{"compound": "Mg₅S₃SeTe", "space_group": "Imm2", "system": "at 0.5 GPa", "method": "r2SCAN+D3(BJ)-ATM", "mean electronic relative permittivity": 4.175, "long-wavelength refractive index (mean over directions)": 2.043}
{"compound": "CsRbSn2Br6", "space_group": "R32", "method": "r2SCAN+D3(BJ)-ATM", "remark": "doubtful", "mean electronic relative permittivity": 5.458, "long-wavelength refractive index (mean over directions)": 2.336}
{"compound": "F₆LiRb₂Sc", "space_group": "Fm3̄m", "system": "on the lattice of Rb2LiGaF6", "method": "LDA", "mean electronic relative permittivity": 2.413, "long-wavelength refractive index (mean over directions)": 1.553, "birefringence (extraordinary less ordinary index)": 0.000}
{"compound": "Sr2KTl3O4", "space_group": "Cm", "method": "r2SCAN+D3(BJ)", "mean electronic relative permittivity": 5.360, "long-wavelength refractive index (mean over directions)": 2.315}
{"compound": "AsCdPSi", "space_group": "I2₁2₁2₁", "method": "SOGGA", "remark": "doubtful", "mean electronic relative permittivity": 12.38, "long-wavelength refractive index (mean over directions)": 3.518}
{"compound": "Ag4TiGeS6", "space_group": "P1", "method": "PBEsol", "remark": "doubtful", "mean electronic relative permittivity": 9.651, "long-wavelength refractive index (mean over directions)": 3.107}
{"compound": "AsGaO₃", "space_group": "R3m", "method": "HLE16", "mean electronic relative permittivity": 3.444, "long-wavelength refractive index (mean over directions)": 1.856, "birefringence (extraordinary less ordinary index)": -0.068}
{"compound": "FHLa₂SSe", "space_group": "P3m1", "system": "1 + 1 superlattice", "method": "r²SCAN", "mean electronic relative permittivity": 6.195, "long-wavelength refractive index (mean over directions)": 2.489, "birefringence (extraordinary less ordinary index)": -0.005}
{"compound": "AlH₆NaRb₂", "space_group": "Fm3̄m", "method": "r²SCAN", "mean electronic relative permittivity": 3.123, "long-wavelength refractive index (mean over directions)": 1.767, "birefringence (extraordinary less ordinary index)": 0.000}
{"compound": "Cl₅Cs₂OTa", "space_group": "I4mm", "method": "PBEsol", "mean electronic relative permittivity": 2.981, "long-wavelength refractive index (mean over directions)": 1.726, "birefringence (extraordinary less ordinary index)": -0.057, "lowest optical phonon at the zone centre (negative if imaginary) [cm⁻¹]": 13.01}
{"compound": "Al3BN4", "space_group": "P-43m", "system": "-0.5% biaxial strain in the (110) plane", "method": "LDA", "mean electronic relative permittivity": 4.782, "long-wavelength refractive index (mean over directions)": 2.187}
{"compound": "NaKTl2Br4", "space_group": "Cmmm", "method": "AM05", "mean electronic relative permittivity": 3.941, "long-wavelength refractive index (mean over directions)": 1.985}
{"compound": "ramsdellite TiO2", "space_group": "Pnma", "method": "r2SCAN+D3(BJ)", "mean electronic relative permittivity": 5.729, "long-wavelength refractive index (mean over directions)": 2.393, "experiment": "TiO2 (P42/mnm): electronic permittivity = 6.34 (average over crystal directions); TiO2 (phase not stated): refractive index = 2.7 (at 632 nm, 298 K)"}
{"compound": "Ge₂HfO₈Zr", "space_group": "I4̄m2", "system": "-3% biaxial strain in the (100) plane", "method": "r2SCAN+D3(BJ)", "mean electronic relative permittivity": 4.024, "long-wavelength refractive index (mean over directions)": 2.006}
{"compound": "InAl3Sb4", "space_group": "Pmm2", "method": "PBEsol", "remark": "doubtful", "mean electronic relative permittivity": 13.05, "long-wavelength refractive index (mean over directions)": 3.612}
{"compound": "LiNaS₄V₂", "space_group": "P3̄m1", "method": "PBEsol", "remark": "doubtful", "mean electronic relative permittivity": 14.42, "long-wavelength refractive index (mean over directions)": 3.797}